HSE predicts that Hg substituting for Cd in Ca2CdBi2 [Cmc21] (1 in 6) has a calculated largest Eg near the Fermi energy of 0.391 eV and a calculated energy separation between the highest filled and lowest empty states of 0.391 eV. GGA-PBEsol gives hexagonal La3TiSb5 [P63/mcm] a density of states within about 0.4 eV of the Fermi energy of 0.390 states/eV per atom. vdW-DF-cx predicts that the Sn_Hf defect (site 3 of 5) in monoclinic Hf4InN [P2/m] (with 12.5% tin) (remark: doubtful: the average over energy may be far from the value at the Fermi level itself, and can even change the other way) has a density of states within about 0.4 eV of the Fermi energy of 0.558 states/eV per atom. Experimentally, CoCl2 (R-3m) has a band gap of 3.9 eV (film, 1 layer, scanning tunnelling spectroscopy at low temperature). rev-vdW-DF2 gives a nanosheet of CdCl2-type cobaltous chloride [R-3m] (1-layer) (remark: doubtful: the gap is so narrow that the bands may be crossed or inverted) a calculated energy band gap of 0.12 eV. WC gives the I_Te defect in orthorhombic AgAlSTe [I212121] (site fraction 1/8) (remark: doubtful: it includes the strain energy of another functional's geometry) a substitution energy of 0.81 eV. LDA+U gives the (11-20) surface of Ta2VO6 [P-31m] (5.2 Å film) a work function φ of 4.64 eV. r²SCAN predicts that the neutral V_Sn defect in tetragonal IrPdZnSn [I-4m2] (periodic cell with 32 atoms) has an average nearest-neighbor outward relaxation at the defect site of -0.074 Å and a max. displacement of host atoms of 0.218 Å. WC gives the (0 1 0) orthorhombic caesium tribromide surface [Pnma] (13.1 Å slab) a conduction band minimum below the vacuum level of 3.95 eV. GGA-PBEsol gives monoclinic Mg2HfZr3N6 [C2/m] a density of states within about 0.4 eV of the Fermi energy of 0.214 states/eV per atom. DFT-LDA gives tetragonal YRh2Sn [I4/mmm] a calculated energy band gap of 0.00 eV. r²SCAN gives monoclinic RuBiAs [P21/c] a closest atom–atom distance of 2.387 Å. HLE17 gives a nanosheet of monoclinic Sb6S4Se2Te3 [Cm] (1-layer) a conduction-band effective mass of 0.18 mₑ. r2SCAN+D3(BJ) gives the S_N defect (site 1 of 2) in CoSb2-type iridium dinitride (site fraction 1/32) a calculated largest Eg near the Fermi energy of 0.316 eV and a calculated energy separation between the highest filled and lowest empty states of 0.000 eV. r²SCAN predicts that tetragonal TaNbRu4Co2 [P4/mmm] has a unit cell dimension a of 3.795 Å and a cell length c of 7.564 Å. BEEF-vdW predicts that the neutral V_Bi defect (site 2 of 4) in tetragonal Ca4Ag3Bi8 [P-4m2] (pure-element reservoirs, 30-atom supercell) (remark: doubtful: it includes the strain energy of another functional's geometry) has an energy of formation of 0.13 eV. SevenNet-0 (machine-learned potential) predicts that orthorhombic SrAu3Sn3 [Pmmn] (remark: doubtful: it relaxed to a cell whose proportions differ from the given one's by over 8%) has a heat of formation of -0.47 eV atom⁻¹. HSE predicts that the Au_Ir defect in cubic ZrIr2Zn [Fm-3m] (site fraction 1/16) has a substitution energy of 1.67 eV. DFT-LDA predicts that the (0 0 1) orthorhombic yttrium orthoscandate surface [Pnma] (10.8 Å slab) has a conduction band minimum below the vacuum level of 2.48 eV. r2SCAN+SOC predicts that the neutral V_In defect (4-fold site) in orthorhombic In3Ga3S8 [Imm2] (pure-element reservoirs, 28-atom supercell) (remark: doubtful: it includes the strain energy of another functional's geometry) has an energy of formation of -0.62 eV. HSE gives the (010) surface of K2AuCoO4 [Amm2] (11.1 Å film) a γ_surf of 0.21 J m-2. MVS predicts that the neutral Hf_Pt defect in tetragonal Hf2PtAl2 [P4/mbm] (periodic cell with 40 atoms) has a density of states within about 0.4 eV of the Fermi energy of 0.437 states/eV per atom. SevenNet-0 (machine-learned potential) gives the Sn_Sb defect in orthorhombic Sr2Rh5Sb4 [Fmmm] (site fraction 1/12) a substitution energy of -0.08 eV. rVV10 predicts that a nanosheet of orthorhombic LiZnCl3 [Cmc21] (3-layer slab) has an ionization potential of 7.82 eV. MACE-MPA-0 (machine-learned potential) gives CaZnIn4 [Cmcm] a lowest q = 0 optical phonon frequency ν_opt (minus sign if imaginary) of 30.70 cm⁻¹.